Computed values

According to DFT-PBE, ordered Hf$_{0.5}$Ti$_{0.5}$Cr$_2$ (P$\bar{3}$m1) has an atomic volume of 14 A^3/atom.
According to PBE+D3(BJ), ordered GaTe$_{0.5}$Se$_{0.5}$ (P$\bar{6}$m2) (uniaxial strain ε = -3% along [1$\bar{1}$00]) has an atomic volume of 27 A^3/atom.
According to DFT-PBEsol, titanium gold copper silicide (Ti$_2$AuCuSi$_4$) (P$\bar{4}$m2) (at a pressure of 5 GPa) has an atomic volume of 14 A^3/atom.
At the DFT-PBE level, ordered Pb$_2$ZnSe$_{0.5}$Te$_{2.5}$ (Pm) shows an atomic volume of 35 A^3/atom.
According to SevenNet-0 (machine-learned potential), calcium mercury arsenide (CaHgAs) (P6$_3$/mmc) has an atomic volume of 25 A^3/atom.
According to PET-OMat-S (machine-learned potential), intermetallic CoPtAl$_6$ (P$\bar{6}$m2) has an atomic volume of 15 A^3/atom.
According to DFT-PBEsol, S (P3121) (remark: doubtful) has an atomic volume of 25 A^3/atom. In the lab, S (Fddd) shows a volume of 25.52 Å³/atom (diffraction).
According to DFT-PBE, hcp Rh (P63/mmc) has an atomic volume of 14 A^3/atom. Experiment gives Rh (Fm-3m) a volume of 13.75 Å³/atom (diffraction).
According to PET-OMat-S (machine-learned potential), ordered In$_{0.4}$Al$_{0.6}$Bi (R3m) has an atomic volume of 36 A^3/atom.
According to DFT (LDA), spinel Mg$_2$O$_4$Si has an atomic volume of 9 A^3/atom. Experimentally, it has a volume of 9.36 Å³/atom (diffraction).
According to DFT-PBEsol, Co7Cu3 (Amm2) (-2% uniaxial strain along [010]) has an atomic volume of 11 A^3/atom.
According to DFT-PBEsol, ordered Ge$_{0.75}$Si$_{0.25}$O$_2$ (C2/m) has an atomic volume of 9 A^3/atom.
At the DFT-PBEsol level, ordered CuSn$_{0.5}$Ge$_{0.5}$O$_3$ (R3) shows an atomic volume of 10 A^3/atom.
At the MACE-MPA-0 (machine-learned potential) level, Ni3In2Bi2 (C2/m) (-2.4% biaxial strain in the (010) plane) shows an atomic volume of 19 A^3/atom.
According to DFT-r2SCAN, Bi$_3$SbSe$_3$Te$_3$ (Cm) (+2% biaxial strain parallel to (001)) has an atomic volume of 34 A^3/atom.
At the PET-MAD-S 1.6 (machine-learned potential) level, HfCoIr2Si4 (Pm) (+1.5% biaxial strain in the (001) plane) shows an atomic volume of 15 A^3/atom.